Relaxed structures from a DFT study of interstitial Mn in As2Te3 (C2/m)

They can include metastable forms and reference structures, such as a clean host or a free molecule. Learned potentials proposed many of the starting structures, and made any amorphous part.

A periodic cell (20 As, 1 Mn and 30 Te atoms, charge -3), relaxed in DD-RSH-CAM:
51
Lattice="-0.8559 0 9.9521 7.3066 -10.0542 0.0239 7.3066 10.0542 0.0239" pbc="T T T"
Te 5.463 -1.998 0.158
Te 5.268 -6.059 0.263
Te 5.251 2.043 0.281
Te 12.514 -0.094 0.446
Te 5.198 6.11 0.436
As 2.618 1.993 1.193
As 9.944 4.057 1.234
As 2.993 -2.003 1.513
As 10.048 -4.091 1.593
As 10.09 0.068 1.604
Mn 9.355 -2.011 2.673
Te 7.512 -8.134 2.796
Te 7.43 -3.996 2.796
Te 7.459 -0.011 2.845
Te 7.559 4.111 2.841
Te 7.845 8.044 2.865
Te 3.875 -4.108 3.217
Te 3.853 0.109 3.219
Te 10.997 1.982 3.329
Te 3.617 4.037 3.302
Te 11.736 -2.04 3.463
As 8.46 -5.973 4.251
As 1.466 0.067 4.281
As 8.544 1.94 4.301
As 8.816 5.958 4.343
As 8.55 -2.005 4.985
As 12.218 -0.153 5.453
As 4.886 6.129 5.455
As 5.446 -1.994 5.701
As 5.402 -6.196 5.83
As 5.49 2.186 5.876
Te 9.699 -3.979 6.393
Te 2.871 -1.997 6.446
Te 9.73 -0.056 6.383
Te 2.923 2.078 6.412
Te 10.152 3.98 6.458
Te 6.032 8.009 6.958
Te 6.344 -8.106 7.344
Te 6.214 -4.027 7.274
Te 6.247 0.016 7.312
Te 6.391 4.106 7.425
As 3.523 -0.012 8.448
As 3.529 -3.976 8.451
As 3.51 3.98 8.645
As 10.816 2.045 8.68
As 10.656 -2.03 8.815
Te 8.205 -6.208 9.401
Te 8.216 2.169 9.448
Te 0.992 -0.125 9.558
Te 8.298 6.157 9.607
Te 8.132 -2.009 9.838

A periodic cell (20 As, 1 Mn and 30 Te atoms, charge -3, net moment 4 μB), relaxed in DD-RSH-CAM:
51
Lattice="-0.8559 0 9.9521 7.3066 -10.0542 0.0239 7.3066 10.0542 0.0239" pbc="T T T"
Te 5.563 -1.987 0.088
Te 5.36 2.041 0.345
Te 5.414 -6.029 0.386
Te 5.082 6.042 0.448
Te 12.44 -0.061 0.522
As 9.858 -4.426 1.266
As 2.786 1.822 1.264
As 10.129 4.215 1.328
As 9.997 0.419 1.421
As 3.015 -2.013 1.451
Mn 8.998 -1.933 2.573
Te 7.378 -8.2 2.7
Te 7.828 8.005 2.732
Te 7.179 -4.141 2.839
Te 7.134 0.239 2.805
Te 7.486 4.201 2.788
Te 3.452 4.038 3.246
Te 3.799 -4.12 3.383
Te 11.68 -2.067 3.438
Te 3.729 0.109 3.378
Te 10.863 1.998 3.379
As 8.266 -6.14 4.168
As 1.255 0.015 4.234
As 8.324 2.103 4.223
As 8.666 6.008 4.343
As 8.666 -1.967 5.269
As 4.815 6.147 5.442
As 12.179 -0.212 5.455
As 6.235 -1.912 5.733
As 5.519 -6.368 5.921
As 5.572 2.358 5.894
Te 3.145 -1.986 6.395
Te 2.991 2.148 6.411
Te 10.256 3.868 6.528
Te 9.707 -4.033 6.575
Te 9.735 0.037 6.556
Te 6.033 7.97 6.92
Te 6.325 -4.22 7.233
Te 6.369 0.228 7.279
Te 6.224 -8.401 7.469
Te 6.316 4.269 7.547
As 3.733 -3.866 8.278
As 3.682 -0.116 8.298
As 3.629 3.867 8.566
As 10.967 2.175 8.709
As 10.661 -2.027 8.803
Te 8.188 -6.328 9.425
Te 8.212 2.239 9.54
Te 8.114 -2.01 9.582
Te 1.056 -0.174 9.601
Te 8.37 6.157 9.662

A periodic cell (20 As, 1 Mn and 30 Te atoms, charge +5), relaxed in DD-RSH-CAM:
51
Lattice="-0.8559 0 9.9521 7.3066 -10.0542 0.0239 7.3066 10.0542 0.0239" pbc="T T T"
Te 5.461 -6.081 0.314
Te 12.636 -0.057 0.334
Te 5.424 2.053 0.285
Te 5.312 6.069 0.306
Te 5.42 -1.988 0.369
As 10.003 -3.996 1.164
As 10.025 0.002 1.156
As 2.872 1.94 1.304
As 10.2 4.108 1.343
As 3.053 -2.045 1.554
Te 7.521 -4.028 2.859
Te 7.537 0.034 2.878
Te 7.676 3.912 2.886
Te 7.716 -7.958 3.014
Te 10.948 -2.001 3.091
Te 7.47 7.989 3.255
Te 3.818 -4.072 3.439
Te 11.28 1.956 3.383
Te 3.948 4.088 3.353
Te 3.951 0.057 3.455
As 8.732 -5.884 4.346
As 8.588 -2.018 4.281
As 8.743 1.908 4.314
As 8.67 5.89 4.425
As 1.59 0.249 4.586
Mn 5.391 7.989 5.013
As 12.116 0.38 5.408
As 4.745 5.61 5.425
As 5.119 1.89 5.633
As 5.23 -5.954 5.665
As 5.102 -2.016 5.683
Te 2.636 1.994 6.562
Te 9.811 -3.981 6.667
Te 2.685 -2.043 6.721
Te 9.866 -0.004 6.661
Te 10.082 4.017 6.654
Te 6.207 -8.122 6.983
Te 6.167 4.051 6.974
Te 6.171 -3.997 7.241
Te 6.12 -0.023 7.213
Te 6.369 8.148 7.354
As 11.151 -1.956 8.401
As 3.654 -4.03 8.574
As 3.566 -0.075 8.556
As 10.912 2.075 8.57
As 3.651 4.037 8.63
Te 8.312 -1.99 9.466
Te 8.348 2.148 9.539
Te 8.364 -6.161 9.555
Te 1.045 -0.073 9.761
Te 8.404 6.087 9.78

A periodic cell (20 As, 1 Mn and 30 Te atoms, charge +5, net moment 4 μB), relaxed in DD-RSH-CAM:
51
Lattice="-0.8559 0 9.9521 7.3066 -10.0542 0.0239 7.3066 10.0542 0.0239" pbc="T T T"
Te 5.414 -6.115 0.334
Te 5.534 -1.981 0.331
Te 5.368 2.071 0.276
Te 5.305 6.015 0.284
Te 12.635 -0.027 0.364
As 10.021 -3.991 1.235
As 10.041 -0.024 1.24
As 2.816 1.953 1.256
As 10.145 4.11 1.283
As 3.152 -2.029 1.508
Te 7.512 -4.084 2.879
Te 7.509 0.073 2.862
Te 7.619 4.001 2.898
Te 7.73 8.058 2.917
Te 7.637 -8.02 2.991
Te 10.882 -2.008 3.128
Te 3.881 -4.108 3.4
Te 3.929 0.041 3.424
Te 11.175 2.051 3.448
Te 3.894 4.013 3.401
As 8.522 -1.997 4.281
As 8.644 1.964 4.348
As 8.684 -5.952 4.376
As 1.492 0.071 4.415
As 8.721 5.988 4.357
Mn 5.762 8.035 4.892
As 12.093 0.504 5.412
As 4.78 5.532 5.413
As 5.186 -5.912 5.71
As 5.214 -2.024 5.704
As 5.07 1.862 5.668
Te 9.85 -3.999 6.64
Te 2.621 1.924 6.646
Te 2.776 -2.066 6.684
Te 9.865 0.018 6.65
Te 10.038 4.076 6.722
Te 6.136 -8.034 7.06
Te 6.091 3.967 7.052
Te 6.145 -0.02 7.248
Te 6.215 -3.99 7.268
Te 6.426 8.208 7.519
As 11.228 -1.992 8.499
As 3.604 -0.048 8.548
As 10.837 2.081 8.543
As 3.529 3.978 8.512
As 3.686 -4.012 8.594
Te 8.337 -2.002 9.537
Te 8.287 -6.151 9.577
Te 8.305 2.115 9.569
Te 8.415 6.123 9.727
Te 1.052 -0.121 9.755

A periodic cell (20 As, 1 Mn and 30 Te atoms, charge +5, net moment 4 μB), relaxed in DD-RSH-CAM:
51
Lattice="-0.8559 0 9.9521 7.3066 -10.0542 0.0239 7.3066 10.0542 0.0239" pbc="T T T"
Te 5.315 -6.076 0.391
Te 5.33 -1.945 0.397
Te 12.72 0.052 0.395
Te 5.417 1.986 0.38
Te 5.482 6.052 0.369
As 2.745 -2.019 1.402
As 10.159 0.037 1.448
As 2.851 1.956 1.426
As 10.04 3.999 1.444
As 10.363 -4.018 1.537
Te 7.408 8.047 2.644
Te 7.461 -8.017 2.678
Te 7.453 -0.048 2.688
Te 7.401 3.995 2.65
Te 7.407 -4.029 2.949
Te 3.516 -4.03 3.351
Te 10.958 -2.015 3.422
Te 3.53 -0.032 3.385
Te 10.836 2.016 3.426
Te 3.653 3.988 3.385
As 1.024 -0.006 4.163
As 8.328 1.999 4.194
As 8.345 6.026 4.17
As 8.484 -6.105 4.264
As 8.477 -1.955 4.275
As 5.277 -6.088 5.724
As 5.272 -1.938 5.737
As 12.732 0.013 5.829
As 5.424 2.016 5.816
As 5.412 6.037 5.829
Te 2.796 -1.977 6.598
Te 10.226 -0.006 6.603
Te 2.92 2.041 6.6
Te 10.105 4.025 6.606
Te 10.242 -4.016 6.654
Te 6.356 -4.015 7.049
Te 6.304 -7.994 7.312
Te 6.301 -0.026 7.322
Te 6.355 8.071 7.347
Te 6.35 4.018 7.357
As 3.398 -4.026 8.459
As 11.028 -1.989 8.58
As 3.607 0.057 8.553
As 10.909 1.974 8.578
As 3.708 4.029 8.577
Te 8.43 -6.096 9.604
Te 8.446 -1.972 9.615
Te 1.04 0.025 9.6
Te 8.348 1.957 9.632
Te 8.28 6.013 9.633
Mn 6.448 -4.022 9.974

A periodic cell (20 As, 1 Mn and 30 Te atoms, net moment 3 μB), relaxed in DD-RSH-CAM:
51
Lattice="-0.8559 0 9.9521 7.3066 -10.0542 0.0239 7.3066 10.0542 0.0239" pbc="T T T"
Te 5.434 -6.04 0.325
Te 5.436 -1.969 0.323
Te 5.46 2.028 0.349
Te 5.505 6.047 0.263
Te 12.77 0.015 0.375
As 10.196 0.022 1.405
As 2.884 2.017 1.372
As 10.327 -4.008 1.502
As 2.954 -2.051 1.463
As 10.257 4.085 1.484
Te 7.472 3.839 2.616
Te 7.474 8.245 2.611
Te 7.658 -7.904 2.841
Te 7.663 -0.111 2.848
Te 7.784 -4.004 2.895
Te 4.131 -4.006 3.077
Te 11.242 -1.974 3.39
Te 3.737 -0.017 3.409
Te 11.047 2.058 3.431
Te 3.93 4.014 3.364
As 7.26 6.043 4.007
As 1.263 0.079 4.213
As 8.576 1.957 4.245
As 8.806 -6.004 4.368
As 8.812 -2.014 4.374
Mn 9.564 6.05 5.036
As 5.03 6.048 5.581
As 12.483 0.021 5.704
As 5.177 2.022 5.681
As 5.186 -6.063 5.757
As 5.181 -1.949 5.751
Te 10.037 0.012 6.595
Te 2.732 2.031 6.569
Te 2.697 -1.891 6.687
Te 10.006 3.933 6.709
Te 9.854 -4.005 6.773
Te 6.22 4.09 7.045
Te 6.222 8.009 7.041
Te 6.25 -8.025 7.175
Te 6.211 -4.003 7.179
Te 6.248 0.013 7.172
As 3.618 4.091 8.526
As 3.592 -4.006 8.613
As 10.925 -2.051 8.552
As 3.681 0.115 8.695
As 10.992 1.927 8.721
Te 1.126 0.067 9.637
Te 8.45 -5.987 9.715
Te 8.452 -2.023 9.714
Te 8.435 1.972 9.667
Te 8.394 6.046 9.676

A periodic cell (20 As, 1 Mn and 30 Te atoms, net moment 5 μB), relaxed in DD-RSH-CAM:
51
Lattice="-0.8559 0 9.9521 7.3066 -10.0542 0.0239 7.3066 10.0542 0.0239" pbc="T T T"
Te 5.487 -6.029 0.285
Te 5.484 -1.982 0.285
Te 5.472 2.018 0.349
Te 5.524 6.047 0.254
Te 12.782 0.024 0.376
As 10.198 0.05 1.404
As 2.888 1.99 1.375
As 10.322 -4.008 1.533
As 3.033 -2.088 1.474
As 10.34 4.126 1.498
Te 7.553 3.88 2.592
Te 7.546 8.216 2.589
Te 7.707 -7.973 2.874
Te 7.837 -4.006 2.883
Te 7.71 -0.041 2.876
Te 4.165 -4.005 3.135
Te 11.266 -1.97 3.41
Te 3.834 -0.04 3.393
Te 11.142 2.081 3.415
Te 3.959 4.011 3.383
As 7.133 6.049 4.025
As 1.368 0.002 4.239
As 8.679 2.037 4.268
As 8.846 -6.035 4.404
As 8.846 -1.98 4.406
Mn 9.476 6.047 5.001
As 4.812 6.047 5.491
As 5.132 2.023 5.644
As 5.112 -6.07 5.732
As 5.105 -1.944 5.727
As 12.435 0.018 5.668
Te 9.993 0.016 6.593
Te 2.69 2.027 6.566
Te 2.639 -1.918 6.718
Te 9.95 3.958 6.74
Te 9.743 -4.005 6.866
Te 6.135 4.109 6.981
Te 6.135 7.987 6.978
Te 6.231 -8.024 7.139
Te 6.131 -4.004 7.15
Te 6.231 0.009 7.134
As 3.629 4.101 8.541
As 3.59 -4.008 8.562
As 10.935 -2.061 8.566
As 3.701 0.098 8.695
As 11.01 1.942 8.724
Te 1.142 0.046 9.668
Te 8.449 1.994 9.698
Te 8.411 6.045 9.703
Te 8.452 -5.994 9.754
Te 8.452 -2.019 9.754

A periodic cell (20 As, 1 Mn and 30 Te atoms, charge +1, atomic moments summing to 3.7 μB), relaxed in r2SCAN+rVV10 with forces of up to 0.12 eV/Å left:
51
Lattice="-0.8559 0 9.9521 7.3066 -10.0542 0.0239 7.3066 10.0542 0.0239" pbc="T T T"
Te 5.202 -6.086 0.372
Te 5.367 -2.073 0.366
Te 12.762 -0.097 0.364
Te 5.492 2.041 0.37
Te 5.367 6.05 0.401
As 9.938 3.892 1.096
As 10.105 -3.985 1.354
As 2.881 -1.878 1.501
As 2.926 2.164 1.52
As 10.36 -0.05 1.631
Te 7.416 -4.059 2.735
Te 7.483 -0.078 2.653
Te 7.667 -8.024 2.776
Te 7.116 4.02 2.929
Te 7.588 8.163 3.05
Te 11.511 1.825 3.335
Te 3.868 0 3.365
Te 3.699 -4.093 3.529
Te 10.921 -2.091 3.492
Te 3.679 4.029 3.476
Mn 9.626 3.563 3.745
As 8.377 -2.045 4.213
As 8.479 -5.968 4.286
As 7.803 1.961 4.342
As 1.417 0.147 4.366
As 8.718 6.444 4.74
As 12.457 0.025 5.603
As 5.162 -6.043 5.729
As 5.004 -2.06 5.676
As 5.177 1.994 5.774
As 5.373 6.001 5.828
Te 10.159 -4.066 6.601
Te 2.467 -1.973 6.623
Te 10.03 -0.066 6.63
Te 9.961 3.881 6.581
Te 2.686 2.008 6.729
Te 6.193 -8.115 7.141
Te 6.102 -4.024 7.193
Te 6.138 -0.116 7.153
Te 6.299 3.942 7.296
Te 6.272 8.057 7.254
As 10.86 1.83 8.496
As 10.899 -2.022 8.57
As 3.646 4.088 8.587
As 3.543 -4.017 8.669
As 3.574 0.21 8.675
Te 8.376 -2.036 9.647
Te 8.336 1.781 9.558
Te 8.395 -6.048 9.667
Te 1.046 0.022 9.74
Te 8.277 6.023 9.703

A periodic cell (20 As, 1 Mn and 30 Te atoms, charge -1, atomic moments summing to 3.7 μB), relaxed in r2SCAN+rVV10 with forces of up to 0.13 eV/Å left:
51
Lattice="-0.8559 0 9.9521 7.3066 -10.0542 0.0239 7.3066 10.0542 0.0239" pbc="T T T"
Te 5.406 -6.049 0.297
Te 5.506 -1.994 0.314
Te 5.522 6.08 0.265
Te 12.668 0.051 0.381
Te 5.506 2.036 0.382
As 2.915 1.969 1.324
As 2.996 -1.973 1.361
As 10.083 0.026 1.395
As 10.332 -4.055 1.532
As 10.217 4.093 1.479
Te 7.462 8.176 2.612
Te 7.521 4.01 2.734
Te 7.641 -7.929 2.849
Te 7.829 -4.071 2.911
Te 7.582 -0.072 2.914
Te 4.185 -4.076 3.002
Te 11.206 -1.953 3.386
Te 3.735 -0.032 3.392
Te 11.071 2.061 3.408
Te 3.983 4.017 3.373
As 1.247 0.004 4.182
As 8.613 2 4.288
As 7.566 6.138 4.304
As 8.859 -6.062 4.417
As 8.783 -1.995 4.407
Mn 2.648 -3.783 5.014
As 5.031 6.08 5.468
As 4.709 -2.333 5.566
As 5.175 -6.125 5.744
As 12.396 0.026 5.689
As 5.429 2.019 5.756
Te 2.906 2.01 6.54
Te 9.925 0.02 6.595
Te 9.965 4.051 6.614
Te 9.817 -4.02 6.81
Te 2.433 -1.916 6.829
Te 6.102 -4.001 7.101
Te 6.262 4.215 7.057
Te 6.108 8.061 7.078
Te 6.215 -8.084 7.212
Te 6.418 0.081 7.236
As 3.621 4.114 8.44
As 3.553 -4.072 8.581
As 10.855 -2.08 8.577
As 3.989 0.104 8.622
As 10.872 1.948 8.7
Te 1.187 0.079 9.61
Te 8.462 -6.017 9.672
Te 8.351 -2.056 9.742
Te 8.303 1.989 9.679
Te 8.364 6.033 9.654

A periodic cell (20 As and 30 Te atoms), relaxed in HSE06 with forces of up to 0.10 eV/Å left:
50
Lattice="-0.8559 0 9.9521 7.3066 -10.0542 0.0239 7.3066 10.0542 0.0239" pbc="T T T"
Te 5.392 -6.036 0.314
Te 5.415 -2.01 0.336
Te 12.668 -0.003 0.301
Te 5.392 2.016 0.309
Te 5.362 6.037 0.274
As 2.908 -2.012 1.344
As 10.175 -4.04 1.398
As 10.173 0.017 1.4
As 2.906 1.97 1.371
As 10.211 4.061 1.398
Te 7.484 8.044 2.636
Te 7.526 -8.04 2.699
Te 7.522 4.018 2.695
Te 7.561 -4.032 2.794
Te 7.559 0.006 2.792
Te 3.641 -3.999 3.319
Te 11.035 -2.011 3.343
Te 3.645 -0.025 3.317
Te 11.011 2.039 3.334
Te 3.711 3.994 3.308
As 1.174 -0.018 4.115
As 8.476 6.05 4.137
As 8.579 -6.059 4.21
As 8.616 -2.014 4.239
As 8.571 2.034 4.207
As 12.504 -0.005 5.746
As 5.192 6.042 5.718
As 5.333 -6.034 5.785
As 5.421 -2.012 5.824
As 5.326 2.012 5.779
Te 2.943 -2.012 6.526
Te 2.854 1.977 6.548
Te 10.041 -4.042 6.572
Te 10.045 0.024 6.573
Te 10.166 4.055 6.573
Te 6.262 -8.084 7.226
Te 6.257 4.063 7.218
Te 6.193 8.043 7.192
Te 6.352 -4.049 7.298
Te 6.349 0.028 7.294
As 3.614 -4.016 8.528
As 3.614 -0.009 8.526
As 3.56 4.013 8.541
As 10.838 -2.009 8.571
As 10.867 2.02 8.568
Te 1.113 -0.011 9.544
Te 8.378 -6.053 9.629
Te 8.377 2.031 9.628
Te 8.419 6.04 9.568
Te 8.352 -2.011 9.653

A periodic cell (20 As, 1 Mn and 30 Te atoms, charge +1, atomic moments summing to 3.8 μB), relaxed in r2SCAN+rVV10 with forces of up to 0.15 eV/Å left:
51
Lattice="-0.8559 0 9.9521 7.3066 -10.0542 0.0239 7.3066 10.0542 0.0239" pbc="T T T"
Te 5.23 -6.092 0.38
Te 5.371 -2.076 0.381
Te 12.762 -0.092 0.365
Te 5.502 2.029 0.363
Te 5.391 6.045 0.393
As 9.954 3.894 1.1
As 10.128 -3.988 1.339
As 2.871 -1.889 1.501
As 2.945 2.158 1.523
As 10.335 -0.08 1.585
Te 7.465 -0.085 2.644
Te 7.699 -8.012 2.822
Te 7.445 -4.069 2.758
Te 7.12 4.011 2.909
Te 7.582 8.188 3.053
Te 11.539 1.804 3.332
Te 3.885 -0.013 3.381
Te 3.694 -4.084 3.533
Te 10.924 -2.079 3.48
Te 3.713 4.028 3.472
Mn 9.632 3.55 3.783
As 8.387 -2.034 4.217
As 8.527 -5.959 4.331
As 7.764 1.951 4.341
As 1.444 0.137 4.4
As 8.704 6.46 4.739
As 12.385 0.074 5.523
As 5.153 -6.023 5.723
As 4.982 -2.059 5.672
As 5.148 1.992 5.742
As 5.362 6.004 5.806
Te 10.148 -4.058 6.611
Te 2.456 -1.985 6.648
Te 10.002 -0.058 6.643
Te 9.954 3.89 6.605
Te 2.67 1.998 6.737
Te 6.172 -8.112 7.099
Te 6.117 -0.115 7.131
Te 6.101 -4.009 7.205
Te 6.257 8.047 7.226
Te 6.282 3.93 7.265
As 10.858 1.836 8.499
As 10.939 -2.02 8.56
As 3.643 4.084 8.586
As 3.561 -4.02 8.694
As 3.574 0.209 8.688
Te 8.326 1.793 9.552
Te 8.392 -6.058 9.678
Te 8.384 -2.035 9.65
Te 1.047 0.015 9.747
Te 8.275 6.026 9.716

A periodic cell (20 As, 1 Mn and 30 Te atoms, atomic moments summing to 4.4 μB), relaxed in r2SCAN+rVV10 with forces of up to 0.13 eV/Å left:
51
Lattice="-0.8559 0 9.9521 7.3066 -10.0542 0.0239 7.3066 10.0542 0.0239" pbc="T T T"
Te 5.491 -6.01 0.317
Te 5.487 -1.999 0.314
Te 5.512 6.047 0.276
Te 12.784 0.037 0.382
Te 5.469 2.01 0.352
As 2.871 1.993 1.347
As 10.186 0.049 1.38
As 10.3 -4.002 1.523
As 3.008 -2.075 1.482
As 10.316 4.111 1.504
Te 7.527 3.882 2.602
Te 7.525 8.212 2.608
Te 7.676 -7.97 2.878
Te 7.776 -4.005 2.894
Te 7.676 -0.049 2.873
Te 4.047 -4.006 3.191
Te 11.249 -1.97 3.411
Te 3.818 -0.023 3.387
Te 11.117 2.061 3.416
Te 3.941 4.014 3.387
As 7.234 6.046 4.081
As 1.351 0.012 4.241
As 8.648 2.028 4.26
As 8.819 -6.017 4.399
As 8.819 -1.999 4.398
Mn 9.484 6.043 5.064
As 4.869 6.044 5.474
As 5.16 2.026 5.645
As 5.157 -6.054 5.712
As 5.144 -1.959 5.699
As 12.474 0.014 5.676
Te 10.025 0.026 6.605
Te 2.711 2.018 6.574
Te 2.659 -1.949 6.678
Te 9.975 3.985 6.701
Te 9.78 -4.003 6.848
Te 6.168 4.093 6.999
Te 6.169 7.997 7.002
Te 6.254 -8.01 7.141
Te 6.164 -4.002 7.146
Te 6.247 -0.007 7.128
As 3.635 4.102 8.53
As 3.613 -4.008 8.571
As 10.94 -2.058 8.551
As 3.701 0.081 8.694
As 11.015 1.96 8.724
Te 1.122 0.038 9.64
Te 8.44 -5.991 9.727
Te 8.439 -2.015 9.723
Te 8.434 2.002 9.669
Te 8.411 6.044 9.691

A periodic cell (20 As, 1 Mn and 30 Te atoms, charge -1, atomic moments summing to 3.7 μB), relaxed in r2SCAN+rVV10 with forces of up to 0.10 eV/Å left:
51
Lattice="-0.8559 0 9.9521 7.3066 -10.0542 0.0239 7.3066 10.0542 0.0239" pbc="T T T"
Te 5.415 -6.043 0.274
Te 5.495 -2.008 0.306
Te 5.511 6.078 0.261
Te 12.671 0.054 0.362
Te 5.52 2.03 0.386
As 2.922 1.97 1.334
As 2.998 -1.999 1.385
As 10.076 0.037 1.368
As 10.309 -4.054 1.547
As 10.234 4.097 1.474
Te 7.457 8.186 2.608
Te 7.535 3.989 2.739
Te 7.665 -7.927 2.894
Te 7.61 -0.063 2.939
Te 4.182 -4.072 3.007
Te 7.837 -4.075 2.961
Te 11.236 -1.958 3.4
Te 3.748 -0.038 3.402
Te 11.092 2.06 3.396
Te 4.02 4.02 3.387
As 1.258 -0.008 4.189
As 8.649 2.002 4.312
As 7.559 6.134 4.281
As 8.816 -1.989 4.425
As 8.91 -6.058 4.459
Mn 2.624 -3.779 5.006
As 5.03 6.073 5.433
As 4.684 -2.32 5.57
As 5.155 -6.1 5.696
As 12.372 0.024 5.659
As 5.414 2.004 5.746
Te 2.897 2.005 6.547
Te 9.904 0.033 6.594
Te 9.955 4.055 6.605
Te 9.821 -4.026 6.79
Te 2.407 -1.929 6.844
Te 6.245 4.192 7.046
Te 6.091 8.071 7.048
Te 6.083 -4.001 7.085
Te 6.174 -8.057 7.167
Te 6.398 0.075 7.229
As 3.63 4.117 8.442
As 3.549 -4.051 8.575
As 10.871 -2.08 8.578
As 3.952 0.105 8.642
As 10.874 1.954 8.694
Te 1.194 0.072 9.618
Te 8.469 -6.016 9.698
Te 8.299 1.981 9.659
Te 8.355 6.037 9.675
Te 8.358 -2.058 9.752

A periodic cell (20 As and 30 Te atoms), relaxed in DD-RSH-CAM:
50
Lattice="-0.8559 0 9.9521 7.3066 -10.0542 0.0239 7.3066 10.0542 0.0239" pbc="T T T"
Te 5.385 -6.028 0.315
Te 5.392 -1.999 0.311
Te 5.404 2.02 0.336
Te 12.708 0.028 0.372
Te 5.412 6.06 0.355
As 10.192 -3.99 1.411
As 2.883 -1.997 1.418
As 10.199 0.01 1.43
As 2.899 2.046 1.425
As 10.157 4.025 1.414
Te 7.537 -4.023 2.736
Te 7.535 0.018 2.743
Te 7.566 4.049 2.82
Te 7.583 -8.053 2.85
Te 7.607 8.07 2.876
Te 3.778 -4.026 3.376
Te 10.988 -2.003 3.401
Te 3.804 0.027 3.38
Te 11.02 2 3.398
Te 3.725 4.052 3.377
As 8.513 -2.002 4.221
As 8.571 -6.006 4.262
As 1.376 0.009 4.329
As 8.56 2.014 4.263
As 8.645 6.042 4.32
As 5.117 -6.009 5.692
As 5.106 -1.992 5.68
As 5.165 2.028 5.717
As 12.504 0.021 5.756
As 5.254 6.05 5.761
Te 10.101 -4 6.635
Te 2.665 -1.995 6.606
Te 10.05 -0.008 6.636
Te 2.717 2.047 6.621
Te 9.982 4.012 6.635
Te 6.183 -8.009 7.195
Te 6.163 -4.003 7.155
Te 6.171 0 7.168
Te 6.236 4.019 7.226
Te 6.249 8.081 7.232
As 3.586 -4.019 8.595
As 10.905 -1.982 8.593
As 3.556 0.03 8.565
As 10.865 2.025 8.575
As 3.606 4.067 8.589
Te 8.389 -1.999 9.643
Te 8.393 -6.019 9.659
Te 1.062 0.019 9.674
Te 8.357 2.016 9.666
Te 8.371 6.054 9.696
